Calculated properties

* monoclinic tungsten trioxide (P2$_{1}$/c, No. 14), (001) biaxial strain, ε = +1%: HSE06@PBE calculated energy band gap 2.93 eV [lab value: unstrained WO3 (P21/c): band gap 2.75 eV (crystalline)]
* alpha-tin monoxide (P4/nmm, No. 129), (001) biaxial strain, ε = +2.4%: PBE+D3(BJ) atomic volume 18.0 A^3/atom [lab value: unstrained SnO (P4/nmm): volume 18.13 Å³/atom (296 K, diffraction)]
* potassium iodide (KI) (P6$_{3}$/mmc, No. 194), 2 GPa: DFT (PBE) lowest zone-center optical phonon frequency (negative if imaginary) 58.47 cm-1, direction-averaged optical dielectric constant 3.011 [lab value: KI (Fm-3m) at ambient pressure: electronic permittivity 2.7 (table mostly at 300 K)]
* In$_{4}$PAsSb$_{2}$ (P3m1, No. 156), (0001) biaxial strain, ε = -1.5%: r2SCAN+rVV10 calculated energy band gap 0.00 eV
* cubic perovskite barium titanate, Pmmm prior to relaxation: DFT (PBE) energy difference ΔE with respect to the P4mm phase 11.62 meV per atom
* WC-type molybdenum mononitride (P$\bar{6}$m2, No. 187): r2SCAN meta-GGA DOS within ~0.2 eV of E$_{F}$ 0.525 states/eV per atom, average v$_{F}$ 6.483 10⁵ m/s
* NbSi$_{6}$C$_{7}$ (R3m, No. 160), (0001) biaxial strain, ε = +1%: DFT (PBE) atomic volume 11.2 A^3/atom
* cubic barium zirconate, (110) biaxial strain, ε = +2.4%: PW91 atomic volume 15.6 A^3/atom [lab value: unstrained BaZrO3 (Pm-3m): volume 14.73 Å³/atom (diffraction)]